Simulation summary

With r²SCAN, we obtain for ZnPt₃Y₂Ge₄ (space group #115) an average volume per atom of 18.3 Å³/atom. Calculations on C₃H₁₀N₂O₅ (space group #33) with r2SCAN+rVV10 yield an average volume per atom of 7.8 Å³/atom. In the lab, it shows a volume of 8.29 Å³/atom (295 K, diffraction). Calculations on Ga₄Zn₃MgSr₂ (space group #115) with r²SCAN yield a PDOS(E_F) of strontium 4d orbitals per eV per atom of Sr of 0.46, a PDOS(E_F) of zinc 3d orbitals per eV per atom of Zn of 0.015, a PDOS(E_F) of gallium 4s orbitals per eV per atom of Ga of 0.049 and a PDOS(E_F) of gallium 4p orbitals per eV per atom of Ga of 0.60. With r2SCAN+rVV10 shifted to the HSE06 gap, we obtain for C₅H₆Cl₂GaN (space group #2) a long-wavelength limit of the optical refractive index n_∞ of 1.73, an optical dielectric constant of 3.00, a refractive index at 589 nm of 1.77, a static electronic birefringence of 0.181, a refractive-index anisotropy at 589 nm of 0.200 and an Abbe no. of 30.